DFT results

LaLuTi$_{2}$O$_{5}$S$_{2}$ in I4mm | r²SCAN (remark: without LO-TO splitting) | maximum zone-center phonon frequency (no LO-TO splitting) 887 1/cm
MnScAsO$_{6}$ in P312, temperature: 300 | Boltzmann equation in r²SCAN+U | mean phonon Γ/ω at 300 K (r2SCAN+U BTE) 0.81 % | wave-like tunneling fraction of the lattice thermal conductivity at 300 K from the Boltzmann transport equation with r2SCAN+U 1.25 %
CaCoN in P4$_{2}$/mmc | r²SCAN | rigidity modulus 59 GPa | modulus of elasticity 151 GPa
InGa2N3 in Cc | r²SCAN | ρ$_{calc}$ 6.46 g cm⁻³ | energy relative to the most stable decomposition products 37 meV/atom | E$_{coh}$ 4.15 eV/atom
LiAg$_{3}$Te in P4/nmm | r²SCAN+rVV10 | rigidity modulus 14 GPa | modulus of elasticity 38 GPa
TaSiN$_{3}$ in C2/m | DD-RSH-CAM with spin-orbit coupling | calculated bandgap energy 1.58 eV
TlCu2Se2 in I4/mmm, (105) surface | r²SCAN | electron work function 4.66 eV
Cu$_{2}$MnIn in Fm$\bar{3}$m | r²SCAN, quasi-harmonic to first order | r2SCAN-calculated average linear thermal expansivity at T = 300 K 18.6 ppm/K | Grüneisen γ (300 K, r²SCAN) 2.23 | thermal pressure coefficient αK_T at 300 K calculated with r²SCAN 6.07 MPa/K
CoSi$_{3}$ in Im$\bar{3}$ | r²SCAN | calculated bandgap energy 0.00 eV
sodalite-type Mg$_{4}$P$_{6}$N$_{12}$S, (100) surface | r²SCAN | surface energy γ 2.08 J/m2
CuInSn$_{2}$S$_{4}$ in P2$_{1}$/c, spin polarization neglected | r²SCAN+rVV10 | calculated direct band gap 1.38 eV
Ir$_{2}$AlGe$_{2}$ in P3m1 | r²SCAN+rVV10 | calculated bandgap energy 0.00 eV
Sc$_{2}$GeN in P6$_{3}$/mmc | r²SCAN | v$_{F}$ (rms) 6.01 10⁵ m/s | ħω_p,a 4.78 eV | b-axis plasma frequency 4.78 eV | c-axis plasma frequency 1.82 eV | plasma frequency anisotropy ω$_{p}$,max/ω$_{p}$,min 2.63
Fe$_{8}$Co$_{2}$Ga in C2/m | r²SCAN | ρ$_{calc}$ 8.15 g cm⁻³ | energy relative to the most stable decomposition products 45 meV/atom | E$_{coh}$ 4.60 eV/atom | density of states at the Fermi energy 0.45 per eV per atom
KVCl$_{6}$ in C2/c | r²SCAN | calculated direct band gap 1.08 eV
K$_{3}$CuO$_{2}$ in P4$_{2}$/mnm | r²SCAN+U | magnetic moment 0.00 μ_B/atom
Hf$_{2}$TiNb$_{3}$O$_{9}$N$_{3}$ in P2$_{1}$ | HSE | calculated bandgap energy 3.25 eV
ZrSe$_{2}$ in R$\bar{3}$m | HSE | calculated bandgap energy 0.89 eV [experimental value: ZrSe2 (P-3m1): band gap 1.18 eV]
Ir3AlGe3 in P41212 | r²SCAN | rigidity modulus 87 GPa | modulus of elasticity 224 GPa
KInThCl$_{6}$ in P$\bar{6}$2c | r²SCAN+rVV10 | highest Γ-point phonon frequency without LO–TO splitting 262 1/cm | strongest Raman mode frequency 262 1/cm | absolute Raman efficiency of the dominant line at wavenumbers greater than 50 cm⁻¹ 344.7 10⁻⁹ per cm and steradian | fraction of the total integrated Raman intensity in the strongest peak 29 % | total Raman scattering efficiency above 50 cm⁻¹ (excluding LO modes) 1191.4 10⁻⁹ per cm and steradian
PdH in R3m | r²SCAN | calculated bandgap energy 0.00 eV [experimental value: PdH (Fm-3m): band gap 0 eV (a metal, no gap)]
Li3Y13O10N6 in R-3m | r²SCAN, from the optical spectrum | free-carrier plasma energy 3.14 eV
ThOs$_{2}$ in P6$_{3}$/mmc | r²SCAN | formation energy -0.25 eV/atom
La$_{3}$VO$_{7}$ in Cm | HSE | calculated direct band gap 4.04 eV